Compound	Symmetry	System	Functional	Result	experimental value
IBr	P21/c	at 3 GPa	LDA	calculated lowest direct bandgap 1.219 eV	-
Zr$_2$Sn	Cmmm	-	r2SCAN	average volume per atom 22 A^3/atom	-
SnGe$_2$SiO$_8$	Immm	-	TM	average volume per atom 10 A^3/atom	-
Na$_2$PbOTe	P4/mmm	-	PBEsol	elastic stiffness coefficient c$_{44}$ 23.77 GPa; Voigt-Reuss-Hill Poisson ratio ν$_{VRH}$ 0.252; v$_L$ (polycrystal) 3.756 km s⁻¹; transverse sound velocity v$_t$ of the polycrystalline aggregate 2.163 km s⁻¹; Debye temperature from elastic constants 256.3 K	-
SnGe$_5$P$_6$	Cm	-	HSE06+D3(BJ)	average volume per atom 21 A^3/atom	-
ordered Mg$_{0.5}$Zn$_{0.5}$O	P-6m2	under an applied pressure of 2 GPa	PBEsol	calculated lowest direct bandgap 2.000 eV	Mg0.5Zn0.5O (alloy, P63mc): band gap 4.5 eV (film)
zinc-blende aluminium phosphide	F-43m	-	OFR2	average volume per atom 20 A^3/atom	-
LaZrAs$_2$	R-3m	-	MACE-MPA-0 (machine-learned potential)	E$_f$ -1.3 eV per atom	-